Ti2BS in P6_3/mmc | DFT-r2SCAN | atomic volume 13.3 Å³/atom
SrLa2C6 in R-3m | DFT-r2SCAN | atomic volume 17.1 Å³/atom
BaMgCd4P4 in P-3m1 | DFT-r2SCAN | atomic volume 23.1 Å³/atom
MoO3 in P212121 | DFT-r2SCAN | atomic volume 13.7 Å³/atom; vs experimental value: MoO3 (Pnma): volume 12.68 Å³/atom (293 K, diffraction)